## AuCaBa3 (space group Pm-3m)
vdW-DF-cx results
remark: without LO-TO splitting
top zone-centre optical mode: 143 cm⁻¹

## ZnMg2PbSe4 (space group Pm), at the lattice parameters of PbCd2ZnSe4
PET-MAD-S 1.6 (machine-learned potential) results
remark: without LO-TO splitting
top zone-centre optical mode: 272 cm⁻¹

## Zn3Cd3S5Se (space group P3m1)
GGA-PBEsol results
remark: without LO-TO splitting
top zone-centre optical mode: 334 cm⁻¹

## CrTaC (space group P3m1), biaxially strained by -0.75% in the (11-20) plane
r²SCAN results
remark: without LO-TO splitting
top zone-centre optical mode: 675 cm⁻¹

## Zn2As3Br (space group C2/c)
LDA results
remark: without LO-TO splitting
top zone-centre optical mode: 291 cm⁻¹

## Hf2As (space group I4/mmm)
GGA-PBEsol results
remark: without LO-TO splitting
top zone-centre optical mode: 172 cm⁻¹

## alpha-AlAgO2
SG4 results
remark: without LO-TO splitting
top zone-centre optical mode: 692 cm⁻¹
measured: highest zone-centre phonon = 711 cm⁻¹ (3-layer polytype, powder, Raman)

## Ta4Ba5O15 (space group P-3m1), under uniaxial strain of -0.8% in the [1-100] direction
GGA-PBEsol results
remark: without LO-TO splitting
top zone-centre optical mode: 853 cm⁻¹

## ScSb3STe5 (space group Pm)
rVV10 results
remark: without LO-TO splitting
top zone-centre optical mode: 217 cm⁻¹

## Ga3Al2P3Sb2 (space group R3m)
PET-OMAD-S (machine-learned potential) results
remark: without LO-TO splitting
top zone-centre optical mode: 421 cm⁻¹

## ZnBaOTe (space group P3m1)
LDA results
remark: without LO-TO splitting
top zone-centre optical mode: 521 cm⁻¹

## HfNbV2C4 (space group P2/m)
PET-OMat-S (machine-learned potential) results
remark: without LO-TO splitting
top zone-centre optical mode: 689 cm⁻¹

## TiZnBi (space group I4/mmm)
LDA results
remark: without LO-TO splitting
top zone-centre optical mode: 269 cm⁻¹

## MgB2GeN4 (space group I-42m), P = 16 GPa
PBEsol+D3(BJ)-ATM results
remark: without LO-TO splitting
top zone-centre optical mode: 984 cm⁻¹

## Rh5Mg (space group P-62m), (0001) plane strained biaxially by +2%, remaining dimensions unchanged
GGA-PBEsol results
remark: without LO-TO splitting
top zone-centre optical mode: 297 cm⁻¹

## Ga2O3 (space group Ia-3)
r²SCAN results
remark: without LO-TO splitting
top zone-centre optical mode: 724 cm⁻¹
measured: Ga2O3 (monoclinic beta, C2/m): highest zone-centre phonon = 766.9 cm⁻¹ (single crystal, 293 K, polarized micro-Raman)

## V2MoAu (space group P4/mmm)
HSE results
remark: without LO-TO splitting
top zone-centre optical mode: 295 cm⁻¹

## Zn3CdS3Se (space group R3m), applied [0001]–[11-20] shear of +4.5%
Stillinger-Weber (force field) results
remark: without LO-TO splitting
top zone-centre optical mode: 460 cm⁻¹

## TiIrCoGe (space group I-4m2), +2% uniaxial strain along [001]
r²SCAN results
remark: without LO-TO splitting
top zone-centre optical mode: 300 cm⁻¹

## HgLiFrS2 (space group I-4m2), applied [110]–[001] shear of +2.25%
r²SCAN results
remark: without LO-TO splitting
top zone-centre optical mode: 298 cm⁻¹

## Al2Co3W (space group P4/mmm), biaxially strained by +1.5% in the (001) plane
HSE results
remark: without LO-TO splitting
top zone-centre optical mode: 423 cm⁻¹

## ZrS3 (space group P21/m), under uniaxial strain of +2% in the [100] direction
HSE06+D3 results
remark: without LO-TO splitting
top zone-centre optical mode: 560 cm⁻¹
measured: unstrained ZrS3 (monoclinic ZrS3 type, P21/m): highest zone-centre phonon = 527 cm⁻¹ (Raman spectroscopy)

## Al3InAs2Sb2 (space group R3m), (0001) plane strained biaxially by +3%, remaining dimensions unchanged
HSE results
remark: without LO-TO splitting
top zone-centre optical mode: 351 cm⁻¹

## Pd2CuSn (space group I4/mmm), -1.5% biaxial strain in the (010) plane
r²SCAN results
remark: without LO-TO splitting
top zone-centre optical mode: 193 cm⁻¹